Task: estimate the r²SCAN result for a neutral Sb vacancy in Au4InBiSb2 (space group I4/mmm) (32-atom cell).
Answer: density of states within about 0.4 eV of the Fermi level 0.442 states/eV per atom

Task: estimate the HSE06 result for the point defect Sn<sub>i</sub><sup>0</sup> in LaSnSe (space group I4/mmm) (30-atom cell, from the pure elements) (remark: doubtful: it includes the strain energy of another functional's geometry).
Answer: formation energy 0.08 eV

Q: What does optPBE-vdW give for Pt<sub>3</sub>B (space group P6<sub>3</sub>22)?
A: The density of states within about 0.4 eV of the Fermi level is 0.441 states/eV per atom.

Task: estimate the PBEsol result for Fe2Ga3 (space group P-3m1).
Answer: bulk modulus 123 GPa

Task: estimate the PBEsol result for Sc<sub>5</sub>MnCu<sub>4</sub> (space group P4/mmm).
Answer: lowest optical phonon at the zone centre (negative if imaginary) 63.49 cm⁻¹

Task: estimate the HSE06 result for Nb<sub>3</sub>VGa<sub>2</sub>C<sub>2</sub> (space group P3m1).
Answer: density of states within about 0.2 eV of the Fermi level 0.385 states/eV per atom

Q: What does PBEsol give for the point defect Hf<sub>Sb</sub><sup>0</sup> in HfRuSb (space group F-43m) (24-atom cell)?
A: The density of states within about 0.4 eV of the Fermi level is 0.835 states/eV per atom.

Task: estimate the PET-OMAD-S (machine-learned potential) result for the point defect Va<sub>Ga</sub><sup>0</sup> in La<sub>4</sub>GaSb (space group C2/c) (24-atom cell, from the pure elements).
Answer: formation energy 1.89 eV

Task: estimate the r²SCAN+rVV10 result for the (11-20) face of CdZn<sub>2</sub>Se<sub>2</sub>Te (space group P3m1) (8.4 Å film).
Answer: surface energy 0.43 J/m2

Task: estimate the PBEsol result for the (0 1 0) face of Si<sub>2</sub>GeN<sub>4</sub> (space group P2<sub>1</sub>/m) (5.9 Å film).
Answer: ionization potential 6.23 eV

Q: What does LC-ωPBE give for TiMnCoSn (space group F-43m)?
A: The theoretical widest gap near the Fermi level is 5.346 eV and the theoretical gap between filled and empty levels is 5.346 eV.

Q: What does TASK give for WGe<sub>2</sub> (space group Cmcm)?
A: The density of states within about 0.4 eV of the Fermi level is 0.321 states/eV per atom.

Q: What does optB88-vdW give for a (001)-oriented slab of Ba<sub>3</sub>Pd<sub>3</sub>Cu (about 15 Å thick (on the ordered crystal's own axes))?
A: The work function is 1.85 eV.

Q: What does PET-OMat-S (machine-learned potential) give for the (110) surface of La3ZnIn2 (space group P4/mmm) (5.3 Å film)?
A: The surface energy is 0.69 J/m2.

Task: estimate the PET-OMAD-S (machine-learned potential) result for the (1 0 0) face of SrCa<sub>2</sub>Zn<sub>2</sub> (space group I4/mmm) (4.9 Å film).
Answer: surface energy 0.36 J/m2

Task: estimate the HSE06 result for Fe substituting for In (11-fold site) in Ni2In3 (space group P-3m1) (1 in 18).
Answer: density of states within about 0.4 eV of the Fermi level 0.291 states/eV per atom, spin polarisation near the Fermi level -5.36 % and largest spin moment on one atom 3.572 μB

Q: What does PBEsol give for the (1 1 0) face of Li<sub>2</sub>NiIn (space group F-43m) (10.8 Å film)?
A: The density of states within about 0.2 eV of the Fermi level is 0.473 states/eV per atom.

Task: estimate the B1WC result for the point defect Te<sub>Cl</sub> (site 2 of 2) in InClBr<sub>2</sub> (space group P1) (1 in 8) (remark: doubtful).
Answer: theoretical widest gap near the Fermi level 1.714 eV

Task: estimate the r²SCAN+D3(BJ)-ATM result for the point defect Va<sub>Sc</sub><sup>0</sup> in CaScS<sub>2</sub> (space group R-3m) (28-atom cell).
Answer: density of states within about 0.4 eV of the Fermi level 0.341 states/eV per atom

Q: What does HSE06 give for the (1 1 0) face of Y<sub>2</sub>IrNi (space group Fm-3m) (9.5 Å film)?
A: The theoretical band gap is 0.00 eV.

Q: What does SOGGA give for K<sub>2</sub>VFCl<sub>4</sub> (space group P4/mmm)?
A: The density of states within about 0.4 eV of the Fermi level is 0.418 states/eV per atom, the spin polarisation near the Fermi level is 100 % and the largest spin moment on one atom is 1.832 μB.

Q: What does HISS+SOC give for the (0 0 1) face of BiAlO<sub>3</sub> (space group Pcca) (19.6 Å film)?
A: The electron affinity is 3.62 eV.

Task: estimate the HSE06+D3(BJ) result for the point defect F<sub>i</sub><sup>0</sup> in LiYB<sub>4</sub>H<sub>16</sub> (space group P-42m) (44-atom cell, from the pure elements) (remark: doubtful: it includes the strain energy of another functional's geometry).
Answer: formation energy -0.14 eV

Experiment gives Fe3Ge (Fm-3m) a saturation moment per atom of 1.323 μB (saturation magnetisation).
Task: estimate the MGGAC result for D03 Fe<sub>3</sub>Ge.
Answer: magnetic moment 1.86 μB/atom